| compound | space group | case | functional | calculated VBM–CBM gap [eV] | experiment |
|---|---|---|---|---|---|
| LiSbS2 | Cc, monoclinic | - | hybrid DFT (HSE06) | 0.42 | - |
| InGaS2 | R3m, rhombohedral | - | hybrid DFT (HSE06) | 1.86 | - |
| Cd2SiS4 | I-42m, tetragonal | - | DD-r²SCANH with spin-orbit coupling | 3.98 | - |
| CsSnF3 | Pnma, orthorhombic | - | hybrid DFT (HSE06) | 4.73 | - |
| Li2PO2N | Cmc21 | - | hybrid DFT (HSE06) | 7.66 | - |
| TiPN3 | Cc, monoclinic | - | DD-r²SCANH | 3.75 | - |
| Ca3Bi2 | P-3m1, trigonal | start: r²SCAN | GW (G₀W₀@r²SCAN) | 1.38 | - |
| YBiO2Br2 | Pmma | - | r²SCAN+rVV10 | 3.71 | - |
| ScTeBr | Pmmn, orthorhombic | - | evGW0 | 1.82 | - |
| CdIr2Te4 | Fd-3m, cubic | - | hybrid DFT (HSE06) | 1.06 | - |
| Ba15SrTi16O48 | R3m, rhombohedral | - | hybrid DFT (HSE06) | 3.46 | - |
| IrTe2 | Pa-3 | - | DFT (r2SCAN) | 0.00 | IrTe2 (C2/m): band gap = 0 eV (a metal, no gap) |
| K2B2P2O7 | P-3m1, trigonal | - | r²SCAN+rVV10 | 4.46 | - |
| LaBr4O2(ClO2) | P1, triclinic | - | hybrid DFT (HSE06) | 2.33 | - |
| MgCdIn4Se8 | F-43m, cubic | - | hybrid DFT (HSE06) | 1.37 | - |
| Ba2ZnF6 | I4/mmm, tetragonal | - | hybrid DFT (HSE06) | 7.27 | - |
| Ca3H4Br2 | I4/mmm | - | hybrid DFT (HSE06) | 2.81 | - |
| NaTlCr2O8 | I-4, tetragonal | - | hybrid DFT (HSE06) | 1.63 | - |
| PbSn2Br6 | C2/m, monoclinic | - | hybrid DFT (HSE06) | 2.94 | - |
| BaZnF4 | Cmc21, orthorhombic | - | hybrid DFT (HSE06) | 7.14 | - |
| Cu2ZnTiS4 | I-4, tetragonal | - | HSE06 with spin-orbit coupling | 1.77 | - |
| monoclinic Cu2SiS3 | - | - | DD-r²SCANH with spin-orbit coupling | 2.56 | band gap = 2.56 eV (powder) |
| InI | Cmcm | - | r²SCANh | 2.02 | - |
| TlGa3O6 | Cm, monoclinic | - | hybrid DFT (HSE06) | 2.67 | - |
| RaBa | Fd-3m, cubic | - | DFT (r2SCAN) | 0.00 | - |
| Ga2SiF6 | P-3m1 | - | hybrid DFT (HSE06) | 5.67 | - |
| AcTe | Fm-3m, cubic | - | DFT (PBEsol) | 0.00 | - |
| CaFe2Al2 | I4/mmm, tetragonal | - | DFT (r2SCAN) | 0.00 | - |
| Y3GaO6 | Cmc21, orthorhombic | - | DD-r²SCANH with spin-orbit coupling | 6.62 | band gap = 5.49 eV (powder, UV-visible absorption) |
| KCu2Te2 | I4/mmm | - | DFT (r2SCAN) | 0.00 | - |
| RbAg(IO3)4 | C2, monoclinic | - | hybrid DFT (HSE06) | 2.42 | - |
| rhombohedral BaTiO3 | R3m | - | hybrid DFT (HSE06) | 3.96 | BaTiO3 (perovskite): band gap = 3.2 eV (approximate, undoped) |